Simulation summary

1. ZnSiN2 (R3m): DFT (LDA) (remark: doubtful: it includes the strain energy of another functional's geometry) formation energy -0.82 eV per atom
2. fluorite-type BaCl₂, +1.5% axial strain in the [001] direction: DFT (LDA) (remark: without LO-TO splitting) highest zone-center phonon 175 cm⁻¹
3. Mo₇WN₈ (Cm), under 6 GPa: DFT-PBE lattice constant a 9.894 Å, lattice constant b 5.695 Å, lattice constant c 5.650 Å, density 10.09 g/cm³, mean distance to the nearest neighbour 2.144 Å, shortest distance from W to its first shell of neighbours 2.160 Å
4. In₄Cu₇Ni (P-3m1): PET-OMat-S (machine-learned potential) (remark: without LO-TO splitting) highest zone-center phonon 190 cm⁻¹
5. AlTi₄N₃ MAX phase: DFT-PBEsol lattice constant a 2.965 Å, lattice constant c 23.25 Å, density 4.885 g/cm³, mean distance to the nearest neighbour 2.165 Å, shortest distance from Ti to its first shell of neighbours 2.050 Å, longest distance from Ti to its first shell of neighbours 2.119 Å; vs experiment: a = 2.99, c = 23.37 Å, density 4.7 g/cm³ (413 MAX phase)
6. Ni₄SiGe₃ (Pmn2₁), under uniaxial strain of +3% in the [001] direction, other dimensions fixed: DFT (LDA) density of states within about 0.4 eV of the Fermi level 0.323 states/eV per atom, uniaxial stress, positive in tension 6.166 GPa
7. Cu₄ClI₃ (Cm): DFT-PBEsol electron effective mass 0.18 electron masses
8. MoHfN₂ (P-6m2): DFT-PBE (remark: without LO-TO splitting) highest zone-center phonon 494 cm⁻¹
9. Ga₂CdS₄ (Fd-3m), +2.4% axial strain in the [001] direction: AM05 electron effective mass 0.11 electron masses; vs experiment: unstrained Ga2CdS4 (I-4): electron mass 0.21 m_e (single crystal, along c, 10 K, analysis of measured exciton spectra)
10. ReMo₃S₄Se₄ (P3m1), under biaxial strain of -2.25% in the (0001) plane, other dimensions fixed: PBE+D3(BJ) density of states within about 0.4 eV of the Fermi level 0.255 states/eV per atom, largest spin moment on one atom 0.000 μB, energy relative to the unstrained cell 13.18 meV/atom, mean in-plane stress, positive in tension -4.647 GPa
11. wurtzite ZnS, under biaxial strain of -1.2% in the (11-20) plane: PET-OMat-S (machine-learned potential) energy relative to the unstrained cell 2.529 meV/atom, mean in-plane stress, positive in tension -1.621 GPa
12. VTaSe₅ (I4mm): DFT-PBE magnetic moment 0.12 μB per atom